Simulation summary

## NbWIr6 (space group P-6m2), -2% uniaxial strain along [0001]
PBEsol results
a-axis lattice constant: 5.531 Å
cell parameter along the c axis: 4.314 Å
mass per unit volume: 20.78 g cm⁻³
⟨dNN⟩: 2.680 Å
shortest Ir nearest-neighbour distance: 2.676 Å
first-shell Ir bond distance (max.): 2.811 Å

## NaSr2Ta3O10 (space group P4/mmm)
PBE results
average electron effective mass: 0.42 m_0

## ordered CdS0.5Te0.5 (space group P4/mmm)
PBE results
density of states N(E) averaged over approximately EF ± 0.2 eV: 0.221 states/eV per atom
mean magnitude of the group velocity on the Fermi surface: 4.937 10⁵ m/s

## ZnO (zinc(II) oxide) (space group P6_3mc)
PBE results
calculated smallest direct gap: 0.657 eV
lab value: ZnO (wurtzite, P63mc): band gap = 3.37 eV

## ordered Mg2Hf0.5Zr0.5O4 (space group C2/m)
r2SCAN+rVV10 results
average electron effective mass: 1.19 m_0

## GdRu2 (space group Fd-3m)
PET-OMat-S (machine-learned potential) results
remark: not the ground state
cell volume per atom: 18.1 Å^3/atom

## TaCrN2 (space group P-6)
PBE+rVV10L results
net spin moment: 0.29 μ_B/atom

## CdS (cadmium(II) sulfide) (space group P3m1)
r2SCAN results
average electron effective mass: 0.15 m_0
lab value: CdS (phase not stated): electron mass = 0.21 m_e (averaged effective mass)

## SnCSi6 (space group P-42m)
B3PW91 results
calculated band gap: 0.98 eV

## In (indium) (space group Pm-3m)
PBEsol results
remark: doubtful
mean magnitude of the group velocity on the Fermi surface: 13.70 10⁵ m/s

## ordered W0.25Mo0.75N (space group P-6m2), strained +2.25% in shear between [11-20] and [1-100]
PBE results
density of states N(E) averaged over approximately EF ± 0.2 eV: 0.371 states/eV per atom
E_strain: 3.298 meV per atom
shear stress: 4.611 GPa

## AlB7P8 (space group P-6m2), under 4 GPa
PBE+D3(BJ) results
cell volume per atom: 14.6 Å^3/atom

## Pb5C4Ge (space group P3m1), under 2 GPa
PBEsol results
density of states N(E) averaged over approximately EF ± 0.2 eV: 0.229 states/eV per atom

## Mn3Ag2Cu5 (space group P4/mmm), +0.8% biaxial strain parallel to (001)
PBEsol results
a-axis lattice constant: 2.837 Å
cell parameter along the c axis: 16.35 Å
mass per unit volume: 8.814 g cm⁻³
⟨dNN⟩: 2.569 Å
shortest Mn nearest-neighbour distance: 2.525 Å
first-shell Mn bond distance (max.): 3.105 Å

## VMnFe4 (space group P6_3mc), with the lattice vectors of TaMnFe4
PBEsol results
remark: doubtful
density of states N(E) averaged over approximately EF ± 0.4 eV: 1.314 states/eV per atom
spin polarization around the Fermi energy: -9.91 %
highest spin magnetic moment among all atomic sites: 3.145 Bohr magnetons

## HgTe (mercuric telluride) (space group P6_3/mmc)
r2SCAN results
total-energy difference E − E_P3221: 106.4 meV per atom
mean magnitude of the group velocity on the Fermi surface: 2.604 10⁵ m/s

## W2TaN3 (space group P-6m2)
SevenNet-0 (machine-learned potential) results
elastic constant C44: 48.29 GPa
ν (Hill average): 0.383
polycrystalline P-wave velocity: 5.646 km s⁻¹
transverse wave speed cT in a polycrystalline solid: 2.462 km s⁻¹
Debye temperature ΘD from the average sound velocity: 377.4 K

## ordered Cd0.5Zn0.5S (space group P3m1)
TPSS results
average electron effective mass: 0.16 m_0

## TiNbVN3 (space group P3m1), +1.6% biaxial strain parallel to (11-20)
PBE results
calculated band gap: 0.00 eV

## MnVO4 (space group P2_1/c), +2.4% (010) biaxial strain, out-of-plane dimension fixed
LDA results
calculated band gap: 0.00 eV

## ordered Mg0.5Zn0.5O (space group P3m1), P3m1 atomic arrangement with 33% mixed pairs
HSE06@PBE results
calculated band gap: 3.28 eV
lab value: Mg0.5Zn0.5O (alloy, P63mc): band gap = 4.5 eV (film)

## WS2 (space group P63/mmc), -1.2% biaxial strain in the (0001) plane
MACE-MPA-0+D3(BJ) (machine-learned potential) results
cell volume per atom: 17.6 Å^3/atom
lab value: unstrained WS2 (P63/mmc): volume = 17.68 Å³/atom (diffraction)

## Sb2Se3 (antimony(III) selenide) (space group Pnma), -2% biaxial strain parallel to (100)
LDA results
E_strain: 5.414 meV per atom
average in-plane stress (tensile positive): -1.655 GPa

## ordered W0.5Mo0.5S0.75Te1.25 (space group Pm), -1.2% biaxial strain parallel to (001)
rev-vdW-DF2 results
remark: doubtful: the gap is so narrow that the bands may be inverted
reciprocal of the direction-averaged inverse hole effective mass: 0.618 m_0

## Nb4VC2N3 (space group P-6m2), -1.5% uniaxial strain along [11-20]
PET-MAD-S 1.6 (machine-learned potential) results
E_strain: 3.418 meV per atom
axial stress under uniaxial loading (tensile positive): -6.959 GPa

## MnS (manganese monosulfide) (space group Fm-3m)
PBE results
remark: not the ground state
elastic constant C12: 33.59 GPa
elastic constant C44: 39.85 GPa
highest spin magnetic moment among all atomic sites: 4.734 Bohr magnetons
ν (Hill average): 0.228
polycrystalline P-wave velocity: 5.040 km s⁻¹
transverse wave speed cT in a polycrystalline solid: 2.992 km s⁻¹
lab value: C12 = 74 GPa (NaCl structure), C44 = 52 GPa (NaCl structure), ordered moment = 5 μB (α, for Mn, low temperature, neutron diffraction)

## marcasite-type ruthenium diphosphide (space group Pnnm)
r2SCAN+rVV10 results
B0: 206 GPa

## Fe2CoZn (space group P4/mmm), on the lattice of Fe2CoAl
revTPSS results
net spin moment: 1.67 μ_B/atom

## dhcp aluminum
MEAM (force field) results
B0: 79 GPa
lab value: Al (Fm-3m): bulk modulus = 75.9 GPa (single crystal, from literature single-crystal elastic constants)

## cubic cesium lead trifluoride
GW (G₀W₀@PBE) results
calculated smallest direct gap: 4.426 eV

## CdGa2S4 (space group Fd-3m), +1.2% uniaxial strain along [001]
r2SCAN results
remark: doubtful
reciprocal of the direction-averaged inverse hole effective mass: 0.700 m_0
lab value: unstrained CdGa2S4 (I-4): hole mass = 0.59 m_e (single crystal, 10 K, analysis of measured exciton spectra)

## In2GaAl3N6 (space group P31m), uniaxial ε_[0001] = +2.4%, ε⊥ = 0
RPBE results
average electron effective mass: 0.17 m_0